α-O, uniaxial strain ε = -1% along [010] / HISS / maximum local spin moment: 0.661 μB
CuF₃ (space group #12), under +4.5% shear between [010] and [001] / PBEsol+D3 (remark: doubtful: the cell isn't fully relaxed) / maximum local spin moment: 1.065 μB / energy difference ΔE with respect to the unstrained lattice: 2.992 meV/atom / τ: 0.439 GPa
HoSb2O4Cl (space group P4/mmm) / TASK / maximum local spin moment: 3.854 μB
Cl₆Na₂Pu (space group #12) / HSE06 / maximum local spin moment: 3.908 μB
MnNiO₈Te₂ (space group #164) / mTASK / maximum local spin moment: 3.265 μB
Br₁₂OsSe₂ (space group #12) / r2SCAN / maximum local spin moment: 1.338 μB
Co₂Pt (space group #12), ++−− spin pattern / PBEsol / maximum local spin moment: 1.426 μB / energy relative to the state initialized with parallel spins: 199.7 meV per Co atom / near-Fermi-level density of states (DOS, window half-width ≈ 0.4 eV): 1.751 states/eV per atom
As₂MnO₆ (space group #162) / N12 / maximum local spin moment: 4.477 μB
Li₆O₆RbV (space group #166) / PBE+U / maximum local spin moment: 0.000 μB
FeNi₂Pt₂Si₂ (space group #12), ↑↑ spin arrangement / HSE06 (remark: doubtful: the cells may be in different spin or electronic states, so their differences needn't come from the stated change) / maximum local spin moment: 3.015 μB
Cu₂S₅Sr₂U (space group #12) / MVS / maximum local spin moment: 2.133 μB
C₆H₁₄Cl₄CoP₂ (space group #14) / r2SCAN+D3(BJ) / maximum local spin moment: 2.534 μB
brownmillerite Fe₂O₅Sr₂ (space group #57) / HSE06 / maximum local spin moment: 4.139 μB; vs measured: Fe2O5Sr2 (Pnma): ordered moment 4.5 μB (for Fe, 77 K)
CsRb2MnO4 (space group I-42m) / PBEsol / maximum local spin moment: 1.458 μB
V2CrS4Se2 (space group P3m1), +0.75% biaxial strain in the (0001) plane / HSE06 (remark: doubtful: the run may have ended in a false, metastable or unconverged electronic or spin state) / maximum local spin moment: 1.119 μB
F₂I₂Ru (space group #65) / rVV10 (remark: doubtful: the result may have an error that comes from the set-up or the analysis) / maximum local spin moment: 0.973 μB
LiLa2RuO6 (space group C2/m), -3.6% biaxial strain in the (001) plane / HSE06 / maximum local spin moment: 2.092 μB / energy difference ΔE with respect to the unstrained lattice: 25.37 meV/atom / mean in-plane stress σ∥ (positive = tensile): -9.644 GPa; vs measured: unstrained LiLa2RuO6 (P21/c): ordered moment 2.2 μB (powder, for Ru, neutron diffraction)
CrN₅VW₃ (space group #160) / HSE12s (remark: not the ground state) / maximum local spin moment: 2.616 μB
CrMoN₇Ti₅ (space group #160), fixed CrTi₅HfN₇ cell / HSE06 / maximum local spin moment: 2.453 μB
AgAu₇CoSn₃ (space group #44) / r2SCAN / maximum local spin moment: 1.954 μB
C₁₂H₁₀CuN₁₂ (space group #2), (001)-plane biaxial strain: -1.5% / r2SCAN+D3(BJ) / maximum local spin moment: 0.678 μB / energy difference ΔE with respect to the unstrained lattice: 0.389 meV/atom / mean in-plane stress σ∥ (positive = tensile): -0.406 GPa
BaLa2MnS5 (space group I4/mcm), spins ferromagnetic / HSE06 / maximum local spin moment: 4.335 μB; vs measured: BaLa2MnS5 (I4/mcm): ordered moment 4.21 μB (for Mn, 7 K, powder neutron diffraction)
S₂Se₂VZr (space group #12) / HSE06 / maximum local spin moment: 1.572 μB
Mn₆S₄SeTe (space group #8), fixed Cd₆S₄SeTe cell / r2SCAN / maximum local spin moment: 4.619 μB
MgMnSe₂ (space group #123), 5 GPa / HSE06 (remark: not the ground state) / maximum local spin moment: 4.638 μB
In₂NiO₄ (space group #227), alternating spin-up and spin-down (001) planes / MVS / maximum local spin moment: 1.622 μB
Na4BiCo3O8 (space group R-3m) / PBE+U / maximum local spin moment: 2.560 μB
CaFeO₆Sc₂ (space group #148) / HSE06 / maximum local spin moment: 2.042 μB
wurtzite MnTe (space group P63mc) / HSE06 (remark: not the ground state) / maximum local spin moment: 4.532 μB; vs measured: MnTe (P63/mmc): ordered moment 4.62 μB (for Mn, at 2 K, by neutron diffraction, on a single crystal)
CsS₂Tm (space group #166), (0001)-plane biaxial strain: -1% / r2SCAN / maximum local spin moment: 1.848 μB
IrNb₂O₈Ru (space group #44) / sX-LDA / maximum local spin moment: 0.917 μB
MnO₆Sr₂W (space group #14) / LC-ωPBE (remark: not the ground state) / maximum local spin moment: 4.412 μB; vs measured: ordered moment 4.54 μB (for Mn, 2.4 K, neutron powder diffraction)